the (001) monoclinic Se4Sn3 surface (#12) (film thickness 6.2 Å) was studied in HISS, where its calculated bandgap equals 1.9 eV. Within r2SCAN meta-GGA, trigonal In3Pd2PtY3 (#157) is found to have a density of electronic states g(E) within roughly 0.4 eV on either side of the Fermi level of 0.617 states/eV per atom. the (11-20) rhombohedral Ag2Cu4Ni surface (#160) (film thickness 6.6 Å) was studied in WC (remark: doubtful: it includes the strain energy of another functional's geometry), where its specific surface energy equals 1.7 J m⁻². monoclinic BaBr2H (#6) was studied in GGA-PBEsol, where its mean atomic volume equals 29 Å³ per atom. Within GGA-PBEsol, monoclinic Al2MgS2Se2 (#5) is found to have a bulk elastic modulus of 41 GPa. Within LAK, a neutral Ca vacancy defect in cubic CaPd3S4 (#223) (32-atom cell, μi = μi(pure element)) (remark: doubtful: it includes the strain energy of another functional's geometry) is found to have an E_form of 6.6 eV. double perovskite Ca2FeO6Re was studied in r2SCAN meta-GGA (remark: doubtful), where its density of electronic states g(E) within roughly 0.4 eV on either side of the Fermi level equals 0.262 states/eV per atom, its degree of spin polarisation around EF equals -99.79 % and its largest atomic spin magnetic moment equals 3.884 μ_B. As measured, it has an ordered moment of 4 μB (for Fe, give or take 0.2, in one of two coexisting monoclinic phases, at 2 K, by neutron diffraction, on a powder). Within DFT-LDA, As substituting for Au in A15 Ta3Au (Pm-3n) (1 in 8) is found to have a density of electronic states g(E) within roughly 0.4 eV on either side of the Fermi level of 0.995 states/eV per atom. Within EV93, HfNbNi2Si4 (P4mm) is found to have a calculated bandgap of 0.0 eV. Within r2SCAN meta-GGA, tetragonal GaMnSn (#139) is found to have a density of electronic states g(E) within roughly 0.2 eV on either side of the Fermi level of 0.438 states/eV per atom, a degree of spin polarisation around EF of -31.63 % and a largest atomic spin magnetic moment of 3.693 μ_B. Within PET-MAD-S 1.6+D3(BJ) (machine-learned potential), the (010) monoclinic Cd4HgS4Se surface (#8) (film thickness 6.2 Å) is found to have a specific surface energy of 0.6 J m⁻². Ba2STe (Pmmn) was studied in r2SCAN meta-GGA, where its shear modulus (VRH average) equals 21.18 GPa, its E_VRH equals 53.30 GPa, its ν (Hill average) equals 0.258, its longitudinal acoustic velocity (polycrystalline average) equals 3.723 km s⁻¹, its aggregate shear-wave velocity VS equals 2.125 km s⁻¹ and its θD from the mean sound velocity equals 208.3 K. Within r²SCAN+D3(BJ), the (11-20) trigonal BaGaGeH surface (#156) (film thickness 6.5 Å) is found to have a valence band maximum below the vacuum level of 3.7 eV. trigonal AlAs3Ga2In3Sb3 (#157) was studied in r2SCAN meta-GGA (remark: doubtful: the gap is so narrow that the bands may be inverted), where its hole conductivity effective mass (directional harmonic mean) equals 0.082 m₀. the (11-20) rhombohedral OZn surface (#160) (film thickness 8.1 Å) was studied in GGA-PBEsol, where its valence band maximum below the vacuum level equals 6.0 eV. In experiments on OZn (P63mc), the ionisation energy is 7.4 eV. the (100) orthorhombic Au4GaHf surface (#65) (film thickness 4.9 Å) was studied in TASK, where its density of electronic states g(E) within roughly 0.2 eV on either side of the Fermi level equals 0.535 states/eV per atom.